LDA run on HfSnO₄ (Cmmm), under biaxial strain of -1.5% in the (001) plane finished: average volume per atom = 11.9 Å³/atom
PBEsol run on ordered YSc₀.₅Ga₀.₅N₂ (R3̄m), -1.5% strain applied along the [11̄00] axis finished: m_h* (harmonic average over directions) = 0.573 m_0, strain energy = 1.914 meV/atom, uniaxial stress (+ tensile, − compressive) = -3.253 GPa
PBEsol run on FeCoPdNi (Pmmm) finished: lattice parameter a = 3.561 Å, b-axis length = 3.582 Å, cell length c = 3.693 Å, mass per unit volume = 9.866 g/cm3, average nearest-neighbor distance = 2.525 Å
PET-OMat-S (machine-learned potential) run on ordered Zr₀.₅Ti₀.₅Si (Pmn2₁), +3% strain applied along the [100] axis finished: strain energy = 7.633 meV/atom, uniaxial stress (+ tensile, − compressive) = 5.403 GPa
PBEsol run on MnCoPtNi (Pmmm) finished: largest local magnetic moment (spin contribution) = 2.783 μ_B
GFN1-xTB (tight binding) run on SnPbSi2Ge4 (Fmm2), -1.5% biaxial strain in the (001) plane finished: strain energy = 3.174 meV/atom, mean in-plane stress σ_∥ (positive = tensile) = -1.243 GPa
PBE run on NbWO4 (Pmn21) finished: average volume per atom = 11.6 Å³/atom
PBE run on B2 TiCo (remark: doubtful) finished: electronic density of states near the Fermi level (within about 0.2 eV) = 1.433 states/eV per atom, average band velocity magnitude at E_F = 3.091 10⁵ m/s
PBEsol run on LiMgPtSn (F4̄3m) finished: compression modulus = 98 GPa
LDA run on ferrous chloride (R3̄m) finished: average volume per atom = 18.7 Å³/atom; vs expt.: volume = 21.91 Å³/atom (diffraction)
PBEsol run on tetragonal germanium dioxide, +2.25% shear deformation between [100] and [001] finished: calculated band gap E_g = 1.57 eV; vs expt.: unstrained GeO2 (rutile, P42/mnm): optical gap = 5.35 eV (direct-allowed transition)
PBEsol run on W3S4Se2, sheet, +3% biaxial strain in its plane (remark: doubtful) finished: EA = 3.95 eV
MACE-MPA-0 (machine-learned potential) run on NbSiO₄ (I4₁md) finished: lowest optical phonon frequency at Γ (imaginary shown as negative) = 30.91 1/cm
HSE06@PBE run on K2TaNbO6 (R3m) finished: calculated band gap E_g = 4.08 eV; vs expt.: KTa0.5Nb0.5O3 (alloy): band gap = 3.6 eV
r²SCAN run on BiGe2SbS5, sheet (remark: doubtful) finished: ionization potential = 5.67 eV
PBEsol run on Sr₂RuNbO₆ (P4/mmm), -1% strain applied along the [001] axis finished: electronic density of states near the Fermi level (within about 0.2 eV) = 0.270 states/eV per atom, spin polarization around the Fermi energy = 7.44 %, largest local magnetic moment (spin contribution) = 0.414 μ_B, strain energy = 0.991 meV/atom, uniaxial stress (+ tensile, − compressive) = -2.914 GPa